Simulation summary

r2SCAN+rVV10 run on Ra₅Nb₄O₁₅ in P3̄m1 finished: volume = 14.9 Å³ per atom
r²SCAN run on La₂HfN₃ in Immm finished: net magnetic moment = 0.00 μB per atom
r²SCAN run on Fe₂Co₃Al in P3̄m1 finished: bulk modulus = 207 GPa
r2SCAN+rVV10 run on Ca2Pt2Sn in C2/c, (110) surface finished: surface energy = 1.18 J/m²
r²SCAN run on ScCu₂ in I4/mmm finished: elongation of the equilibrium shape = 1.15, flatness of the equilibrium shape = 1, share of the equilibrium shape on its main form of face = 33 %, mean surface energy of the equilibrium shape = 1.588 J/m², formation energy of a 5 nm particle = -0.056 eV per atom, sphericity of the equilibrium shape = 0.93
r2SCAN+U run on Y₁₆VMo₁₅O₄₈ in P1̄ finished: volume = 12.3 Å³ per atom
r2SCAN+rVV10 run on RbCd(NO₂)₃ in R3 finished: volume = 13.6 Å³ per atom [measured: volume = 14.11 Å³/atom (diffraction)]
HSE06+D3 run on CuAlP₂S₆ in R3 finished: calculated least direct gap = 3.53 eV, density = 3.04 g/cm³, energy above competing phases = 2 meV/atom
rev-vdW-DF2 run on Ge₃TeS₂ in P3m1 finished: density = 4.99 g/cm³, energy above competing phases = 54 meV/atom
r²SCAN run on Sc₂MgHf in P4/mmm finished: elongation of the equilibrium shape = 1, flatness of the equilibrium shape = 1.22, share of the equilibrium shape on its main form of face = 26 %, mean surface energy of the equilibrium shape = 1.29 J/m², formation energy of a 5 nm particle = 0.224 eV per atom, sphericity of the equilibrium shape = 0.94
r2SCAN+rVV10 run on NbIrTe₅ in Cmcm finished: net magnetic moment = 0.00 μB per atom
r2SCAN+rVV10 run on AuIn₁₅Ga₁₆Sb₃₂ in I4̄m2 finished: density = 5.75 g/cm³, energy above competing phases = 32 meV/atom, cohesive energy = 3.00 eV/atom, states at Fermi level = 0.18 per eV per atom
HSE run on Sr4CaCl10 in R-3m finished: calculated least direct gap = 6.66 eV, calculated band gap with spin-orbit coupling = 6.47 eV, density = 2.95 g/cm³, energy above competing phases = 13 meV/atom
r²SCAN run on NbRh₄In₃ in Im3̄m finished: net magnetic moment = 0.00 μB per atom
r²SCAN run on SrPdIn₂ in Cmcm finished: shear modulus = 26 GPa, Young's modulus = 66 GPa
the study of a defect (r2SCAN, against HSE06's band edges, with one trapped carrier's self-interaction removed) run on Zr₃TiO₈ in I4̄2m, gallium-on-zirconium substitution finished: defect's formation energy in mid-gap, under the growth that favours it = 0.15 eV
r²SCAN run on Ag₂CdGeS₄ in Pna2₁, (011) facet finished: surface energy = 0.40 J/m²
r²SCAN run on Sm3WO7 in C2221 finished: shear modulus = 67 GPa, Young's modulus = 170 GPa
r²SCAN run on La₃BeScS₇ in P6₃ finished: volume = 23.1 Å³ per atom
r²SCAN run on SrCu₂Sn₂ in C2/m, (100) facet finished: surface energy = 0.80 J/m²
r²SCAN run on Sr3Zr2O7 in Fmm2, (010) surface finished: surface energy = 0.91 J/m²
r²SCAN run on CdNiSnO₄ in Imma finished: calculated band gap = 0.63 eV
HSE run on La₂FeO₅ in P2₁/c finished: largest atomic moment = 3.06 μB, magnetisation = 0.00 T, lead of parallel spins over the best other order = -2 meV per magnetic atom
HSE run on Cs₂GeTe₃O₁₂ in R3̄m finished: calculated band gap = 2.36 eV
r²SCAN run on LiTi₂Al₃ in P4/mmm finished: bulk modulus = 77 GPa
r²SCAN run on Mg₂IrAl in F4̄3m, (100) facet finished: surface energy = 1.04 J/m²
r2SCAN+rVV10 run on HgCdO2 in C2/m finished: density = 9.49 g/cm³, energy above competing phases = -14 meV/atom, cohesive energy = 2.81 eV/atom
an estimate of Ce³⁺'s light (PBEsol ΔSCF and a learned potential's force constants) run on Sr₂TeF₂ in I4/mmm finished: estimated Stokes shift of Ce³⁺ = 0.37 eV, estimated width of each of Ce³⁺'s two emission bands at 300 K = 234 meV
r2SCAN with the RPA's correction run on RuIr₂ in P3̄m1, neutral iridium vacancy finished: energy of a vacancy of Ir with the RPA's correction = 2.52 eV
r²SCAN run on CsYSe₄ in P4/nbm finished: formation energy = -1.36 eV per atom
the study of a defect (r2SCAN, against HSE06's band edges) run on NaB₃ in P4/mbm, germanium-on-boron substitution finished: defect's formation energy in mid-gap, under the growth that favours it = 2.64 eV, defect's formation energy in mid-gap on its cheapest site, under the growth that favours it = 2.64 eV
r2SCAN+U ΔSCF, scaled to measurement run on CaY₂BeO₅ in P2₁/c finished: estimated energy of Ce³⁺'s lowest 4f-5d absorption = 3.05 eV